Calculated properties

tetragonal Ba₂IrPtGe (P4/nmm, #129) was studied in PET-MAD-S 1.6 (machine-learned potential), where its elastic tensor component C11 equals 95.24 GPa, its elastic tensor component C12 equals 47.28 GPa, its elastic tensor component C13 equals 31.87 GPa, its elastic tensor component C33 equals 64.27 GPa and its elastic tensor component C44 equals -84.88 GPa.
tetragonal SrAgGe₃ (I4mm, #107) was studied in PBEsol, where its enthalpy of formation equals -0.34 eV per atom.
The (010) surface plane of monoclinic Ag₂CdSiSeTe₃ (Cm, #8) (slab thickness = 8.8 Å) was studied in HISS+SOC (remark: doubtful: it includes the strain energy of another functional's geometry), where its surface formation energy equals 0.36 J/m².
A neutral P interstitial in La2PAs (P4/mmm) (32-atom cell) was studied in HSE06, where its average DOS within approximately ±0.4 eV of the Fermi level equals 0.129 states/eV per atom.
Within PBEsol, Ba on the Eu site in cubic EuPt₄In (F4̄3m, #216) (site fraction 1/4) is found to have an average DOS within approximately ±0.4 eV of the Fermi level of 1.244 states/eV per atom, a spin polarization P close to the Fermi level of 69.26 %, a net spin magnetisation per cell of 19.69 μB and a highest spin magnetic moment among all atomic sites of 6.599 μB.
A neutral La vacancy in LaAuS2 (Pbcm) (32-atom cell) was studied in vdW-DF-cx, where its calculated largest energy gap near the Fermi level equals 1.378 eV and its calculated gap between the highest occupied and lowest unoccupied levels equals 0.000 eV.
Bi on the Sr site (8-fold site) in monoclinic Sr₂GeO₄ (P2₁/c, #14) (site fraction 1/8) was studied in GAM (remark: doubtful: differences from other cells or methods may come from unequal k-meshes, smearings or other settings), where its highest spin magnetic moment among all atomic sites equals 0.408 μB.
tetragonal TaPO₅ (P4/nmm, #129) was studied in MACE-MPA-0 (machine-learned potential), where its G_H equals 68.69 GPa, its aggregate Young's modulus Y (VRH) equals 173.3 GPa, its elastic tensor component C11 equals 311.2 GPa, its elastic tensor component C12 equals 53.42 GPa, its elastic tensor component C13 equals 59.81 GPa and its elastic tensor component C33 equals 165.1 GPa.
Within AM05, hexagonal Zr₆TiBi₂ (P6̄2m, #189) (remark: doubtful: it includes the strain energy of another functional's geometry) is found to have an enthalpy of formation of -0.24 eV per atom.
triclinic Mn₅FePt₂Ni₈ (P1̄, #2) was studied in PBEsol, where its mean bond length at the Mn site for 12-fold coordination equals 2.548 Å.
Within r2SCAN, the (100) surface plane of orthorhombic CaSn₄Se₆ (Cmm2, #35) (slab thickness = 8.7 Å) is found to have an average DOS within approximately ±0.2 eV of the Fermi level of 0.362 states/eV per atom.
The (10-11) surface of HfNi6Si6 (P6/mmm) (11.1 Å film) was studied in r2SCAN, where its average nearest-neighbor distance ⟨d_NN⟩ equals 2.346 Å, its slab thickness between the outermost nuclei equals 9.717 Å and its shortest nearest-neighbor distance equals 2.274 Å.
Within LDA, Pb on the Ga site in tetragonal KGaPo₂ (I4/mcm, #140) (site fraction 1/8) (remark: doubtful) is found to have a net spin magnetisation per cell of 0.333 μB and a highest spin magnetic moment among all atomic sites of 0.050 μB.
La2AuGe (Fm-3m) was studied in PBEsol, where its cell volume per atom equals 25.6 A^3/atom.
The (112̄0) surface plane of trigonal AuAg₄In (P3m1, #156) (slab thickness = 8.9 Å) was studied in r2SCAN, where its surface formation energy equals 0.78 J/m².
Within PBEsol, an isolated sheet of RhTeBr is found to have an electron affinity χ of 5.16 eV.
Within HSE06, triclinic Sn₃PO₄F₃ (P1, #1) is found to have a unit cell dimension a of 12.22 Å and a c lattice constant of 4.689 Å.
A (110) thin film of Ba₂CaTeO₆ (slab thickness of about 12 Å) was studied in HISS+SOC, where its calculated E_g^dir equals 4.604 eV.
Re substituting for Nb in monoclinic AlNbO4 (C2/m) (1 in 6) was studied in HSE06 (remark: doubtful), where its highest spin magnetic moment among all atomic sites equals 0.931 μB.
Within PBEsol, tetragonal Pt₃Ga (I4/mcm, #140) is found to have an average DOS within approximately ±0.2 eV of the Fermi level of 0.517 states/eV per atom.
Within r²SCAN+D3(BJ), Ga substituting for Zn in ZnC2O4 (P21/c) (1 in 6) is found to have a unit cell dimension a of 5.287 Å, a lattice constant b of 5.011 Å, a c lattice constant of 6.151 Å, a ⟨d_NN⟩ (dopant site, 6-fold coordination) of 2.022 Å and a lattice volume change on a per-atom basis of -0.422 %.
Within r2SCAN, orthorhombic CaTi₂O₄ (Cmcm, #63) is found to have a unit cell dimension a of 3.071 Å, a lattice constant b of 9.705 Å and a c lattice constant of 10.03 Å. Experimentally, CaTi2O4 (Cmcm) has a = 3.136, b = 9.727, c = 9.976 Å (diffraction, on the paper's own axes).
rhombohedral Y₃LaO₆ (R3̄, #148) was studied in LAK, where its calculated band gap equals 4.20 eV.
Within r2SCAN, orthorhombic ordered SrPdSi₀.₅Ge₂.₅ (Amm2, #38) is found to have an enthalpy of formation of -0.56 eV per atom.
Within PET-OMAD-S (machine-learned potential), orthorhombic ordered Rb₀.₅Cs₀.₅Au₂As₀.₅P₀.₅ (F222, #22) (remark: doubtful: it relaxed to a cell whose proportions differ from the given one's by over 8%) is found to have a cell volume per atom of 31.6 A^3/atom.
Within rev-vdW-DF2, NiPdF10 (P-1) is found to have a cell volume per atom of 12.2 A^3/atom.
Within rVV10, Te on the Ti site in 1T-TiSe₂ (site fraction 1/9) is found to have a ΔE_sub of 3.85 eV.
Au substituting for Sn in D019 Ti3Sn (P63/mmc) (1 in 6) was studied in LDA (remark: doubtful: it includes the strain energy of another functional's geometry), where its ΔE_sub equals 0.38 eV.
CoIn2Cu2 (Fmmm) was studied in PBEsol+DMFT, where its long-time d-shell moment in the paramagnet (maximum over sites) equals 1.240 μB, its maximum instantaneous local moment of a d shell equals 1.694 μB and its quasiparticle mass enhancement 1/Z equals 3.439.
Within r²SCAN+rVV10, the (001) surface plane of orthorhombic CaZrO₃ (Pnma, #62) (slab thickness = 8.3 Å) is found to have a surface formation energy of 1.54 J/m².
Within evGW0@r²SCAN, the (100) surface plane of orthorhombic CoPTe (Pca2₁, #29) (slab thickness = 5.8 Å) is found to have a calculated band gap of 0.58 eV.
The (110) surface plane of tetragonal Sc₅AuCu₄ (P4/mmm, #123) (slab thickness = 9.2 Å) was studied in r2SCAN, where its work function equals 3.59 eV.